Q: What does r2SCANh give for rhombohedral HgCdTeSe in R3m?
A: The calculated direct gap Eg^dir is 0.45 eV, the density is 6.76 g/cm3 and the E_hull (compound itself excluded from the hull) is 41 meV atom⁻¹.

Task: estimate the HSE result for hexagonal ErInO3 in P6_3cm (remark: 4f levels left out).
Answer: calculated direct gap Eg^dir 3.74 eV

Q: What does HSE give for monoclinic CaAl2O4 in P2_1/m?
A: The calculated direct gap Eg^dir is 6.89 eV.

Task: estimate the HSE result for pyrochlore Nd2Pt2O7 (remark: 4f levels left out).
Answer: calculated direct gap Eg^dir 3.17 eV and calculated energy gap including spin-orbit interaction 2.63 eV

Task: estimate the HSE result for Na2W2O7 in Cmc21.
Answer: calculated direct gap Eg^dir 3.86 eV and calculated energy gap including spin-orbit interaction 3.53 eV

Q: What does HSE give for monoclinic HoMoO4Br in C2/m (remark: 4f levels left out)?
A: The calculated direct gap Eg^dir is 2.91 eV and the calculated energy gap including spin-orbit interaction is 2.50 eV.

Q: What does HSE give for tetragonal PrTaO4 in I4_1/amd (remark: 4f levels left out)?
A: The calculated direct gap Eg^dir is 6.13 eV.

Q: What does HSE give for hexagonal BaSr2In6O12 in P-6?
A: The calculated direct gap Eg^dir is 3.61 eV, the calculated energy gap including spin-orbit interaction is 3.50 eV, the density is 6.95 g/cm3 and the E_hull (compound itself excluded from the hull) is 23 meV atom⁻¹.

Q: What does HSE give for β-CdP2 in P43212?
A: The calculated direct gap Eg^dir is 2.30 eV.
In experiments on it, the band gap is 2.02 eV (single crystal, 293 K).

Q: What does HSE give for pyrite-type GeN2?
A: The calculated direct gap Eg^dir is 4.38 eV and the calculated energy gap including spin-orbit interaction is 3.86 eV.

Q: What does HSE give for SrSi6N8 in Imm2?
A: The calculated direct gap Eg^dir is 4.86 eV and the calculated energy gap including spin-orbit interaction is 4.45 eV.
When it is measured, the band gap is 3.6 eV (powder, diffuse reflectance edge).

Q: What does HSE give for Cu2ZnSnTe3Se in P1?
A: The calculated direct gap Eg^dir is 0.70 eV and the calculated energy gap including spin-orbit interaction is 0.44 eV.

Task: estimate the PBE0 result for orthorhombic SrMg2O3 in Immm.
Answer: calculated direct gap Eg^dir 5.72 eV, density 4.19 g/cm3 and E_hull (compound itself excluded from the hull) 71 meV atom⁻¹

Q: What does HSE give for trigonal Ca5Nb4O15 in P-3m1?
A: The calculated direct gap Eg^dir is 4.12 eV.

Q: What does r2SCAN+rVV10 give for orthorhombic SrGa2Te4 in Cccm?
A: The calculated direct gap Eg^dir is 0.80 eV.
When SrGa2Te4 (I4/mcm) is measured, the band gap is 0.93 eV (powder, 295 K, diffuse reflectance).

Q: What does HSE give for tetragonal Pb2ZrTiO6 in P4mm?
A: The calculated direct gap Eg^dir is 3.94 eV and the calculated energy gap including spin-orbit interaction is 3.19 eV.

Task: estimate the HSE result for monoclinic FeAsS in P2_1/c.
Answer: calculated direct gap Eg^dir 1.67 eV
Experimentally, FeAsS (P21/c) has a band gap of 0.78 eV.

Task: estimate the r2SCAN+rVV10 result for CO2 phase I (no spin).
Answer: calculated direct gap Eg^dir 7.51 eV

Q: What does HSE give for monoclinic Tl2Zn3F8 in C2/m?
A: The calculated direct gap Eg^dir is 5.17 eV.

Task: estimate the HSE result for orthorhombic Bi2O2(SO3) in Aem2.
Answer: calculated direct gap Eg^dir 4.10 eV and calculated energy gap including spin-orbit interaction 3.48 eV

Task: estimate the HSE06+D3 result for CdZn4O5 in Cmc21.
Answer: calculated direct gap Eg^dir 2.14 eV, calculated energy gap including spin-orbit interaction 2.13 eV, density 6.08 g/cm3 and E_hull (compound itself excluded from the hull) 22 meV atom⁻¹

Task: estimate the HSE result for orthorhombic BiScTe3 in Pnma.
Answer: calculated direct gap Eg^dir 1.29 eV and calculated energy gap including spin-orbit interaction 0.66 eV

Task: estimate the r2SCANh result for rhombohedral SnGeNb2(PO4)6 in R3.
Answer: calculated direct gap Eg^dir 4.71 eV, calculated energy gap including spin-orbit interaction 4.67 eV, density 3.45 g/cm3 and E_hull (compound itself excluded from the hull) -5 meV atom⁻¹

Task: estimate the HSE result for CuHg2AlS4 in I-4.
Answer: calculated direct gap Eg^dir 1.38 eV and calculated energy gap including spin-orbit interaction 1.36 eV

Task: estimate the HSE result for orthorhombic BaLaCuTe3 in Pnma.
Answer: calculated direct gap Eg^dir 1.41 eV and calculated energy gap including spin-orbit interaction 1.17 eV

Task: estimate the HSE result for orthorhombic MgScCrS4 in Imma.
Answer: calculated direct gap Eg^dir 2.67 eV

Task: estimate the HSE result for Li2SnN2 in P-3m1.
Answer: calculated direct gap Eg^dir 3.44 eV and calculated energy gap including spin-orbit interaction 3.18 eV

Q: What does HSE give for tetragonal AgZn2GaS4 in I-42m?
A: The calculated direct gap Eg^dir is 2.72 eV and the calculated energy gap including spin-orbit interaction is 2.71 eV.

Task: estimate the HSE result for rhombohedral TlY(BO3)2 in R-3.
Answer: calculated direct gap Eg^dir 4.72 eV, calculated energy gap including spin-orbit interaction 4.04 eV, density 5.86 g/cm3 and E_hull (compound itself excluded from the hull) 15 meV atom⁻¹

Task: estimate the HSE result for orthorhombic Dy3GaO6 in Cmc2_1 (remark: 4f levels left out).
Answer: calculated direct gap Eg^dir 5.49 eV

Task: estimate the HSE result for orthorhombic LuInO3 in Pba2 (no spin).
Answer: calculated direct gap Eg^dir 3.58 eV and density 8.28 g/cm3
Experiment gives LuInO3 (P63cm) a density of 8.3 g/cm³.

Task: estimate the HSE result for orthorhombic Cs2MgBr4 in Pnma.
Answer: calculated direct gap Eg^dir 5.47 eV